DFT-PBE predicts that Pb<sub>2</sub>OFCl (Cmme) has a lattice constant a of 5.835 Å, a lattice constant b of 12.84 Å, a lattice constant c of 5.882 Å, a density of 7.308 g/cm³, a mean distance to the nearest neighbour of 2.546 Å and a shortest distance from O to its first shell of neighbours of 2.341 Å. In experiments on it, a = 5.729, b = 12.56, c = 5.729 Å (diffraction, on the paper's own axes).
DFT-PBEsol gives PbSi3C2Ge2 (P3m1) (at 15 GPa) a lattice constant a of 3.049 Å, a lattice constant c of 14.17 Å, a density of 6.709 g/cm³, a mean distance to the nearest neighbour of 2.097 Å and a mean distance from the Pb site to its 10 nearest neighbours of 3.029 Å.
DFT-PBEsol predicts that Ge<sub>3</sub>Si<sub>3</sub>N<sub>8</sub> (Pm) (+1.5% uniaxial strain along [100]) has a lattice constant a of 7.940 Å, a lattice constant b of 2.991 Å, a lattice constant c of 7.839 Å, a density of 4.286 g/cm³, a mean distance to the nearest neighbour of 1.773 Å and a shortest distance from N to its first shell of neighbours of 1.737 Å.
DFT-r2SCAN gives CaCo<sub>2</sub>O<sub>4</sub> (Pnma) (+0.5% uniaxial strain along [100]) a lattice constant a of 8.824 Å, a lattice constant b of 2.904 Å, a lattice constant c of 10.25 Å, a density of 5.615 g/cm³, a mean distance to the nearest neighbour of 1.971 Å and a shortest distance from Ca to its first shell of neighbours of 2.324 Å. In experiments on CaCo2O4 (Pnma), a = 8.789, b = 2.901, c = 10.282 Å (powder X-ray diffraction, on the paper's own axes).
DFT-PBE gives Ga<sub>2</sub>Al<sub>2</sub>SbAs<sub>3</sub> (Cm) (+2.25% biaxial strain in the (010) plane) a lattice constant a of 14.04 Å, a lattice constant b of 4.098 Å, a lattice constant c of 7.335 Å, a density of 4.314 g/cm³, a mean distance to the nearest neighbour of 2.535 Å and a shortest distance from Ga to its first shell of neighbours of 2.508 Å.
DFT-PBEsol predicts that Sn2SeTe (R-3m) has a lattice constant a of 4.332 Å, a lattice constant c of 21.11 Å, a density of 6.447 g/cm³, a mean distance to the nearest neighbour of 3.024 Å, a shortest distance from Te to its first shell of neighbours of 3.129 Å and a longest distance from Te to its first shell of neighbours of 3.129 Å.
DFT-PBEsol predicts that Sr<sub>2</sub>CaWO<sub>6</sub> (Fm-3m) has a lattice constant a of 8.219 Å, a density of 5.924 g/cm³, a mean distance to the nearest neighbour of 2.138 Å, a shortest distance from Sr to its first shell of neighbours of 2.910 Å and a longest distance from Sr to its first shell of neighbours of 2.910 Å.
DFT-PBEsol predicts that Heusler Ni<sub>2</sub>MnSn (Fm-3m) has a lattice constant a of 5.961 Å, a density of 9.128 g/cm³ and a mean distance to the nearest neighbour of 2.581 Å. In the lab, Ni2MnSn (Fm-3m) shows a = 6.045 Å (D0_3).